Simulation summary

MgPbSn (#69), in the unit cell of AgPbSn / r²SCAN / mean NN distance 3.020 Å / Mg-site bond length averaged over the 10 nearest neighbours 3.046 Å
TaGe2 (I4/mmm), +2% uniaxial strain along [100] / GGA-PBEsol (remark: without LO-TO splitting) / highest Γ-point phonon frequency 226 cm^-1
Zr2HfCN2 (#139) / GGA-PBE (remark: doubtful: it includes the strain energy of another functional's geometry) / E_f -1.67 eV atom⁻¹
ordered PtS0.5Se1.5, atomically thin sheet, ε_biax = +1% in plane / LDA (remark: doubtful) / E_vac − E_CBM 4.27 eV
PZT 50/50 (Pb2ZrTiO6) (#87), -1.2% equibiaxial strain in (001) / GGA-PBEsol / strain energy 3.494 meV/atom / mean in-plane normal stress in the tension-positive convention -3.549 GPa
ordered SnS1.75Se0.25 (#8) / PBE+D3(BJ) (remark: doubtful) / direction-averaged hole mass mh (harmonic mean) 0.593 m₀
ordered InP0.75As0.25 (#38) / HSE06@PBE / theoretical minimum direct band gap 0.750 eV
wurtzite gallium arsenide / WC / theoretical energy gap 0.43 eV [experiment: GaAs (zincblende, F-43m): band gap 1.42 eV (300 K, spectroscopic ellipsometry)]